formula, symmetry, case, method, remark, result, observed
monoclinic NaYAs2O7, "C2, #5", +2% [100] uniaxial strain, PET-OMAD-S (machine-learned potential), -, strain energy 1.291 meV/atom; tension-positive uniaxial stress 1.454 GPa, -
3R-WS2, -, -, r²SCAN+D3(BJ), -, V/N 18 Å³/atom, volume = 17.74 Å³/atom (diffraction)
orthorhombic Zn2Cd3SSe4, "Imm2, #44", (001) plane strained biaxially by +1.5%, Stillinger-Weber (force field), -, lowest Γ-point phonon frequency excluding acoustic modes (imaginary reported as negative) 65.51 cm-1, -
cubic AgTeF6, "Fm-3m, #225", -, DFT-PBEsol, -, lowest Γ-point phonon frequency excluding acoustic modes (imaginary reported as negative) 35.48 cm-1; dimensionless electron–phonon coupling λ_el-ph 0.667; mean free path of electrons at 300 K 2.590 nm, -
ZnAg5, P4/mmm, -, PET-OMAD-S (machine-learned potential), -, lowest Γ-point phonon frequency excluding acoustic modes (imaginary reported as negative) 60.70 cm-1, -
triclinic CuV2O6, "P-1, #2", -, hybrid DFT (HSE06), -, net spin moment 0.1 μ_B/atom, -
monoclinic Ir4Tl4AlB, "C2/m, #12", -, BEEF-vdW, -, V/N 19 Å³/atom, -
ferruccite (NaBF4), "Cmcm, #63", 3 GPa, r²SCAN+D4, -, V/N 11 Å³/atom, NaBF4 (Cmcm) at ambient pressure: volume = 12.11 Å³/atom (diffraction)
Cd4HgSSe4, R3m, +1.6% biaxial strain in the (0001) plane, DFT-PBEsol, without LO-TO splitting, ω_max(Γ) 266 cm-1, -
cubic MgNiCuZn, "F-43m, #216", 7.5 GPa, DFT (r2SCAN), -, calculated bandgap 0.0 eV, -
orthorhombic Mg3CdO4, "Pmmm, #47", "ε = +1.5% along [100], all other strain components zero", DFT (r2SCAN), -, ε_s 18, -
hexagonal LaHAt2, "P6_3/mmc, #194", -, PET-MAD-S 1.6+D3(BJ) (machine-learned potential), -, V/N 32 Å³/atom, -